Computed values

Within PET-OMAD-S (machine-learned potential), C15 Au2Pb ((001) biaxial strain, ε = -0.8%) is found to have a mean atomic volume of 20.9 Å3/atom. Measurements on unstrained Au2Pb (Fd-3m) find a volume of 20.75 Å³/atom (diffraction).
YScTe2 (R-3m) was studied in DFT (PBEsol), where its mean atomic volume equals 26.3 Å3/atom.
ScAl2N3 (Cm) was studied in DFT (PBE), where its mean atomic volume equals 11.9 Å3/atom.
Hg6SSe5 (Cm) was studied in PET-OMAD-S (machine-learned potential), where its mean atomic volume equals 28.2 Å3/atom.
Within DFT (PBEsol), ZrNbGe2Si2 (C2) is found to have a mean atomic volume of 15.9 Å3/atom.
alpha-tin monoxide (P4/nmm) (initialized in the P4/nmm phase) was studied in rev-vdW-DF2, where its mean atomic volume equals 17.9 Å3/atom. Experiment gives SnO (P4/nmm) a volume of 17.48 Å³/atom (diffraction).
Within PBE+D3(BJ), CuPt-ordered InGaP2 (R3m) is found to have a mean atomic volume of 23.0 Å3/atom.
Within DFT (PBE), CuBiO2 (P4mm) is found to have a mean atomic volume of 15.1 Å3/atom.
Within DFT (PBEsol), InGaAsP (Pmm2) is found to have a mean atomic volume of 24.0 Å3/atom.
Within MACE-MPA-0 (machine-learned potential), BaSrZrSnO6 (F-43m) is found to have a mean atomic volume of 14.6 Å3/atom.
Within SevenNet-0 (machine-learned potential), Mg3CdZn2O6 (Pm) is found to have a mean atomic volume of 13.1 Å3/atom.
Pb2SiN4 (Imma) was studied in MACE-MPA-0 (machine-learned potential), where its mean atomic volume equals 12.9 Å3/atom.
Within DFT (r2SCAN), ferroelectric LiNbO3 (R3c) is found to have a mean atomic volume of 10.6 Å3/atom. Experimentally, it has a volume of 10.61 Å³/atom (293 K, diffraction).
Within DFT (PBE), LaAlLu2O6 (Amm2) is found to have a mean atomic volume of 13.1 Å3/atom.
Within PET-OMat-S (machine-learned potential), TaWMo (Fmm2) ((001) biaxial strain, ε = -0.8%) is found to have a mean atomic volume of 16.5 Å3/atom.
Lu2GaAlO6 (R3) was studied in DFT (PBEsol) (remark: doubtful), where its mean atomic volume equals 11.2 Å3/atom.